DFT results

Crystal	Symmetry	System	Functional	Remark	Result	experimental value
Na3ScIn2S6	C2/m, #12	-	DFT-LDA	doubtful: it includes the strain energy of another functional's geometry	energy of mixing from NaInS2 and NaScS2 in the R-3m structure 24.52 meV/atom	-
CaPb3	Pm-3m, #221	-	DFT (PBEsol)	-	shear modulus (Hill average) 18.88 GPa; Young's modulus (Hill average) 49.51 GPa; elastic constant C11 62.10 GPa; elastic constant C12 34.47 GPa; elastic constant C44 23.28 GPa; Poisson's ratio (Hill average) 0.311	-
BaSe	Fm-3m	on the lattice of BaS	GW (G0W0 from PBEsol)	-	calculated smallest direct gap 3.078 eV	unstrained BaSe (NaCl structure, Fm-3m): smallest direct gap = 3.66 eV (2 K, at X)
delafossite LaCuO2	-	at 16 GPa	r2SCAN meta-GGA	-	volume 16 Å³/atom	LaCuO2 (R-3m) at ambient pressure: volume = 18.10 Å³/atom (diffraction)
KF	Fm-3m	-	DFT (PBE)	-	bulk modulus 30 GPa	bulk modulus = 34.2 GPa (4.2 K)
GaCu	P3m1, #156	-	DFT-LDA	-	density of states within about 0.2 eV of the Fermi level 0.291 states/eV per atom; mean Fermi velocity 9.161 10⁵ m/s	-
BeMgZnTe3	P3m1, #156	-	DFT (PBE)	-	bulk modulus 43 GPa	-
TaNbB2	P-6m2, #187	keeping the TaNbC2 lattice	r2SCAN meta-GGA	-	resistivity times mean free path, ρλ (along c) 23.93 10⁻¹⁶ Ω m²	-
BaRh2	Fd-3m	-	r2SCAN meta-GGA	-	density of states within about 0.2 eV of the Fermi level 1.124 states/eV per atom; Drude plasma energy (mean over directions) 4.089 eV; resistivity times mean free path, ρλ (mean over directions) 9.803 10⁻¹⁶ Ω m²	-
LiCa	P4/mmm, #123	-	DFT (PBEsol)	-	bulk modulus 17 GPa	-
hcp Li	P6_3/mmc, #194	[0001] axis strained uniaxially by -3%	revPBE+D3(BJ)	-	density of states within about 0.2 eV of the Fermi level 0.458 states/eV per atom; mean Fermi velocity 7.550 10⁵ m/s; Drude plasma energy (mean over directions) 6.815 eV; Drude plasma energy (in the basal plane) 6.672 eV; Drude plasma energy (along c) 7.094 eV; resistivity times mean free path, ρλ (mean over directions) 8.833 10⁻¹⁶ Ω m²	unstrained Li (Im-3m): plasma energy = 6.4 eV (Drude fit to optical data), plasma energy = 6.4 eV (by fitting optical data)
AlBNP	P3m1, #156	[1-100] axis strained uniaxially by -1.5%	DFT (PBEsol)	-	bulk modulus 178 GPa	-
Li2PdSb	F-43m, #216	keeping the Li2PdAl lattice	WC	-	density of states within about 0.2 eV of the Fermi level 0.269 states/eV per atom; mean Fermi velocity 8.853 10⁵ m/s	-
L12 TaCo3	-	-	DFT (PBEsol)	-	bulk modulus 273 GPa	-
c-BP	-	-	DFT (PBEsol)	-	density 3.003 g/cm³; mean distance to the nearest neighbour 1.958 Å; lattice constant a 4.521 Å; mean distance from the P site to its 4 nearest neighbours 1.958 Å	density = 2.9 g/cm³, a = 4.537 Å (zinc blende)
WMo	P2_1/m, #11	-	r2SCAN meta-GGA	-	volume 16 Å³/atom	-
Mg2ZnO3	I4/mmm, #139	+1.5% biaxial strain parallel to (001)	PBE+D3(BJ)	-	hole mass (harmonic mean over directions) 0.887 m_e; energy relative to the unstrained cell 3.666 meV/atom; mean in-plane stress, positive in tension 4.195 GPa	-
HfTiC	R3m, #160	-	PET-OMAD-S (machine-learned potential)	-	shear modulus (Hill average) 60.67 GPa; Young's modulus (Hill average) 157.1 GPa; elastic constant C11 269.3 GPa; elastic constant C12 74.48 GPa; elastic constant C13 62.65 GPa; elastic constant C33 219.0 GPa	-
defect chalcopyrite ZnGa2Se4	I-4	-	DFT (PBEsol)	-	calculated smallest direct gap 1.445 eV	band gap = 2.47 eV (powder, 295 K, diffuse reflectance)
Ca2MoWO8	I-4, #82	-	DFT (PBE)	-	longitudinal speed of sound in a polycrystal 4.840 km/s; transverse speed of sound in a polycrystal 2.578 km/s; elastic Debye temperature 360.3 K	-
D022 VAl3	I4/mmm, #139	[110] axis strained uniaxially by +1.5%	DFT (PBEsol)	-	mean Fermi velocity 2.103 10⁵ m/s; energy relative to the unstrained cell 2.914 meV/atom; uniaxial stress, positive in tension 4.216 GPa	-
B11 ZrAg	P4/nmm	at 9 GPa	DFT (PBEsol)	-	resistivity times mean free path, ρλ (in the basal plane) 11.01 10⁻¹⁶ Ω m²; resistivity times mean free path, ρλ (along c) 14.67 10⁻¹⁶ Ω m²	-
TaGeSi	I4mm, #107	-	revPBE	-	calculated band gap 0.0 eV	TaGeSi (phase not stated): band gap = 0 eV (metallic, no gap)
Zr2VN3	P-3m1	-	DFT (PBEsol)	doubtful	resistivity times mean free path, ρλ (in the basal plane) 7.855 10⁻¹⁶ Ω m²; resistivity times mean free path, ρλ (along c) 9.322 10⁻¹⁶ Ω m²; Poisson's ratio (Hill average) 0.264; longitudinal speed of sound in a polycrystal 8.286 km/s; transverse speed of sound in a polycrystal 4.695 km/s; elastic Debye temperature 706.1 K	-
ZnSe	-	-	PBEsol+D3(BJ)	-	calculated band gap 1.1 eV	band gap = 2.71 eV (298 K)
GeO2	I4_1/amd, #141	-	DFT-LDA	-	volume 10 Å³/atom	GeO2 (P42/mnm): volume = 9.26 Å³/atom (diffraction)
AlBP2	P-4m2	-	PBEsol on HSE06 bands+SOC	doubtful	electron mobility at 300 K (along c) 307.1 cm²/(V s); hole mobility at 300 K (along c) 387.1 cm²/(V s)	-
hcp Y	P6_3/mmc, #194	-	r2SCAN meta-GGA	-	volume 33 Å³/atom	volume = 33.79 Å³/atom (diffraction)
Ca2ZnN2	I4/mmm, #139	-	DFT (PBE)	-	calculated band gap 0.8 eV	band gap = 1.6 eV (crystalline Ca2ZnN2, powder)
MgZnSSe	P3m1	-	DFT-LDA	-	volume 22 Å³/atom	-
Nb2CN	P-6m2	on the lattice of Zr2CN	DFT (PBEsol)	-	resistivity from phonons at 300 K (in the basal plane) 66.72 μΩ cm; resistivity from phonons at 300 K (along c) 56.33 μΩ cm; electron-phonon coupling constant λ 0.863; electrons' mean free path at 300 K 2.292 nm	-
ZnCu	P6_3/mmc, #194	-	rev-vdW-DF2	-	calculated band gap 0.0 eV	ZnCu (Pm-3m): band gap = 0 eV (metallic, no gap)